First-principles data

Q: What does HSE06 give for Ca2Ag3AuGe2S4Se4 (space group P2)?
A: The mean nearest-neighbour (NN) distance of gold for a coordination number of 2 is 2.329 Å and the mean nearest-neighbour (NN) distance of silver for a coordination number of 2 is 2.501 Å.

Task: estimate the r²SCAN+D3(BJ) result for the (11-20) face of MgSc2O (space group R3m) (8.0-Å-thick slab).
Answer: near-Fermi-level density of states (DOS, window half-width ≈ 0.2 eV) 0.863 states/eV per atom

Q: What does LDA give for a neutral zinc-on-molybdenum antisite defect in ZnMoN2 (space group P6_3mc) (32-atom simulation cell, with respect to the elemental phases) (remark: doubtful: it includes the strain energy of another functional's geometry)?
A: The defect formation energy is 5.81 eV.

Task: estimate the LDA result for Ti2CF2 (space group P-3m1) (remark: doubtful: it includes the strain energy of another functional's geometry).
Answer: formation enthalpy -2.38 eV/atom

Task: estimate the HISS result for the (100) face of Li2CdSiS4 (space group I-4) (5.6-Å-thick slab).
Answer: ionization potential 6.55 eV

Q: What does HSE06 give for Nb4Sn3 (space group I4/mmm)?
A: The near-Fermi-level density of states (DOS, window half-width ≈ 0.4 eV) is 0.437 states/eV per atom.

Q: What does PET-OMat-S (machine-learned potential) give for Y4RhNi (space group C2/c) (remark: without LO-TO splitting)?
A: The ω_max(Γ) is 177 cm^-1.

Task: estimate the PBEsol result for the (10-10) face of Zr3Pt2PdZn3 (space group P-62m) (18.6-Å-thick slab).
Answer: computed band gap Eg 0.00 eV

Q: What does MACE-MPA-0 (machine-learned potential) give for the (010) face of LaNi2Al5 (space group Immm) (7.0-Å-thick slab)?
A: The E_surf is 1.47 J m⁻².

Q: What does PBEsol give for a neutral vacancy on the barium sublattice in NaBa4CuC2O10 (space group I-42m) (36-atom simulation cell, with respect to the elemental phases)?
A: The defect formation energy is 7.75 eV.

Q: What does r²SCAN+SOC give for Ge substituting for Al in In5Al (space group Fmmm) (1 in 4)?
A: The near-Fermi-level density of states (DOS, window half-width ≈ 0.4 eV) is 0.417 states/eV per atom.

Q: What does r²SCAN give for substitutional platinum on the molybdenum site in wolframite-type nickel(II) molybdate (on 1 of 4 sublattice sites)?
A: The computed maximum gap around the Fermi energy is 0.229 eV and the computed electronic gap between occupied and empty levels is 0.000 eV.
When undoped NiMoO4 (P2/c) is measured, the band gap is 1.7 eV (polycrystal, 295 K, optical reflectance edge).

Task: estimate the HSE06 result for Hf3Zr3CoSb2 (space group P-62m).
Answer: second-order elastic constant C33 214.6 GPa, second-order elastic constant C44 99.00 GPa and Poisson's ratio νH in the Hill approximation 0.239

Task: estimate the r²SCAN50 result for In7P4As2Sb (space group Cm).
Answer: computed maximum gap around the Fermi energy 1.965 eV and computed electronic gap between occupied and empty levels 1.965 eV

Task: estimate the TPSS result for Al substituting for Ge (3-fold site) in ZrGe2N4 (space group R3m) (1 in 8).
Answer: computed maximum gap around the Fermi energy 1.545 eV and computed electronic gap between occupied and empty levels 0.000 eV

Task: estimate the LDA result for tetragonal CsAgCl2.
Answer: mean atomic volume 28.2 Å^3/atom
In the lab, CsAgCl2 (Cmcm) shows a volume of 29.84 Å³/atom (diffraction).

Q: What does PBEsol give for RhPtNiGa (space group F-43m) (remark: without LO-TO splitting)?
A: The ω_max(Γ) is 216 cm^-1.

Task: estimate the OFR2 result for a neutral nitrogen-on-carbon antisite defect (site 1 of 2) in Nb3AlC2N2 (space group P3m1) (32-atom supercell).
Answer: near-Fermi-level density of states (DOS, window half-width ≈ 0.4 eV) 0.426 states/eV per atom

Task: estimate the optB88-vdW result for Hf3ZrCl8 (space group Cm) (remark: doubtful: it includes the strain energy of another functional's geometry).
Answer: formation enthalpy -1.82 eV/atom

Q: What does SevenNet-0 (machine-learned potential) give for RbAgI2 (space group I-4m2)?
A: The formation enthalpy is -1.01 eV/atom.

Q: What does r²SCAN give for the (010) face of MgZrNi2 (space group Amm2) (8.4-Å-thick slab)?
A: The E_surf is 1.74 J m⁻².

Task: estimate the HSEsol result for a neutral vacancy on the gold sublattice (4-fold site) in SrAu2Ga2 (space group P4/nmm) (30-atom supercell).
Answer: near-Fermi-level density of states (DOS, window half-width ≈ 0.4 eV) 0.393 states/eV per atom

Task: estimate the r²SCAN+D3(BJ) result for YSI (space group Pmmn).
Answer: mean atomic volume 34.2 Å^3/atom

Task: estimate the r²SCAN+D3(BJ) result for a neutral vacancy on the selenium sublattice (site 5 of 5) in TiPt3S3Se5 (space group Cm) (24-atom simulation cell, with respect to the elemental phases).
Answer: defect formation energy 2.01 eV